Task: estimate the MACE-MPA-0+D3(BJ) (machine-learned potential) result for HfNi2Si2Ti in R3m (-0.5% biaxial strain in the (0001) plane).
Answer: energy relative to the unstrained cell 0.702 meV/atom and mean in-plane stress, positive in tension -1.535 GPa

Task: estimate the DFT-PBEsol result for SSbSc in P4/nmm (+4.5% uniaxial strain along [001]).
Answer: density of states within about 0.2 eV of the Fermi level 0.135 states/eV per atom, energy relative to the unstrained cell 16.26 meV/atom and uniaxial stress, positive in tension 5.192 GPa

Task: estimate the DFT-PBEsol result for AlAs2In3Sb2 in P3m1.
Answer: energy of formation -0.13 eV/atom

Q: What does PBEsol+DMFT give for Fe5B2 in Cmmm?
A: The computed band gap is 0.00 eV.

Task: estimate the HSE06+D3 result for C6H11NO2 in Pna2_1 (at 8 GPa) (remark: doubtful).
Answer: hole mass (harmonic mean over directions) 1.523 m_e

Task: estimate the DFT-r2SCAN result for MgV3Fe8 in R3m (remark: doubtful).
Answer: net moment 1.25 μB/atom

Q: What does DFT-PBEsol give for NiPdScZn in F-43m?
A: The lowest optical phonon at the zone centre (negative if imaginary) is 125.4 cm⁻¹.

Q: What does r2SCAN+rVV10 give for Br4GePb in P2/m?
A: The hole mass (harmonic mean over directions) is 1.017 m_e and the energy relative to the C2 structure is 9.48 meV/atom.

Task: estimate the DFT-PBEsol result for BiLiO3 in R3c.
Answer: elastic Debye temperature 431.8 K

Experimentally, CdSe (P63mc) has a hole mass of 0.6 m_e.
Q: What does PBEsol+D3 give for CdSe in R-3m?
A: The hole mass (harmonic mean over directions) is 0.200 m_e.

Task: estimate the DFT-r2SCAN result for AuCrPPt4 in P4/mmm.
Answer: density of states within about 0.2 eV of the Fermi level 0.639 states/eV per atom, spin polarisation near the Fermi level 63.61 %, shear modulus (Hill average) 51.90 GPa, Young's modulus (Hill average) 143.8 GPa, elastic constant C11 262.4 GPa and elastic constant C12 219.2 GPa

Q: What does AM05 give for AlN3W in Pmc2_1?
A: The computed smallest direct gap is 1.624 eV.

Task: estimate the r2SCAN+rVV10+SOC result for Li4O5U in I4/m (+1.5% biaxial strain in the (001) plane).
Answer: volume 10.0 Å³/atom

Q: What does HSE06+D3 give for C6H4Br2S in P2_1/c (at 0.5 GPa) (remark: doubtful)?
A: The mean electron mass is 3.55 m_e.

Q: What does DFT-HSE06 give for Ca2IrNi3P4 in P-4m2 (at 4 GPa) (remark: doubtful: the cell isn't fully relaxed)?
A: The computed band gap is 0.00 eV.

Experiment gives Hg0.8Cd0.2Te (alloy, F-43m) a highest zone-centre phonon of 154.2 cm⁻¹ (film, 30 K, far-infrared reflectivity).
Task: estimate the vdW-DF2 result for CdHg4Te5 in I-4 (remark: without LO-TO splitting).
Answer: top optical phonon 122 cm-1

Task: estimate the DFT-PBEsol result for BiINdO4Sb in I4/mmm.
Answer: volume 17.9 Å³/atom

Q: What does DFT-PBEsol give for Hf2OZr2 in P4/mmm?
A: The density of states within about 0.2 eV of the Fermi level is 0.723 states/eV per atom, the shear modulus (Hill average) is 75.11 GPa, the Young's modulus (Hill average) is 191.7 GPa, the elastic constant C11 is 224.6 GPa, the elastic constant C12 is 97.46 GPa and the elastic constant C13 is 105.5 GPa.

Q: What does DFT-r2SCAN give for KNbS3 in Pm-3m?
A: The volume is 22.9 Å³/atom.

Task: estimate the DFT-PBEsol result for LiNbO6Sc2 in P2_1/c.
Answer: mean electron mass 1.31 m_e

Task: estimate the DFT-r2SCAN result for Cs2FeSe2 in Ibam.
Answer: bulk modulus 20 GPa

Q: What does DFT-HSE06 give for SrCu2PbSb2 in P-3m1?
A: The energy of formation is -0.42 eV/atom.

Q: What does DFT-HSE06 give for As3Cs2Mg2P3Zn6 in Fmm2 (Fmm2 order with 47% unlike pairs)?
A: The computed smallest direct gap is 1.124 eV and the energy relative to the C2 order with 73% unlike pairs is 3.627 meV/atom.

Q: What does DFT-r2SCAN give for CrMo2N5W2 in P-6m2 (P3m1 order with 18% unlike pairs)?
A: The density is 11.55 g/cm³ and the mean distance to the nearest neighbour is 2.138 Å.